{"formula": "MnCu3", "sg": "Cmmm", "case": "+0.75% uniaxial strain along [010]", "xc": "SevenNet-0 (machine-learned potential)", "remark": "not the ground state", "energy relative to the unstrained cell [meV/atom]": 0.043, "uniaxial stress, positive in tension [GPa]": 0.161}
{"formula": "3C-SiC", "sg": "F-43m", "xc": "PET-OMat-S (machine-learned potential)", "shear modulus (Hill average) [GPa]": 185.4, "Young's modulus (Hill average) [GPa]": 429.9, "elastic constant C11 [GPa]": 384.0, "elastic constant C12 [GPa]": 123.5, "elastic constant C44 [GPa]": 234.9, "Poisson's ratio (Hill average)": 0.159, "lab value": "shear modulus 192 GPa (zinc blende (3C, beta), quoted earlier experiment), Young's modulus 448 GPa (3C), C11 390 GPa (cubic), C12 142 GPa (zinc blende (3C, beta), quoted earlier experiment), C44 256 GPa (zinc blende (3C, beta), quoted earlier experiment), Poisson's ratio 0.181 (cubic, 293 K, polycrystal average from single-crystal data)"}
{"formula": "PtSnS4", "case": "2D sheet, on the lattice of SnPtSe4", "xc": "PBEsol", "ionization energy [eV]": 6.32}
{"formula": "AlGa2BN4", "sg": "Cm", "case": "at 3 GPa", "xc": "vdW-DF-cx", "mean electron effective mass [m_e]": 0.29}
{"formula": "TiVFe2", "sg": "P4/mmm", "case": "+2% biaxial strain in the (001) plane", "xc": "LDA", "density of states within about 0.2 eV of the Fermi level [states/eV per atom]": 1.069, "mean Fermi velocity [10⁵ m/s]": 2.218, "spin polarisation near the Fermi level [%]": 41.28, "largest spin moment on one atom [μB]": 0.345}
{"formula": "cubic perovskite lead hafnate", "case": "started as Pmmm", "xc": "PBEsol", "remark": "without LO-TO splitting", "highest zone-center phonon frequency [cm-1]": 580}
{"formula": "Sn2CdMgO6", "sg": "Cm", "case": "-3% uniaxial strain along [100]", "xc": "PBE", "energy relative to the unstrained cell [meV/atom]": 2.630, "uniaxial stress, positive in tension [GPa]": -1.851}
{"formula": "NiCoIn", "sg": "P63/mmc", "xc": "PBE", "density of states within about 0.2 eV of the Fermi level [states/eV per atom]": 1.265, "spin polarisation near the Fermi level [%]": -47.80, "largest spin moment on one atom [μB]": 0.789}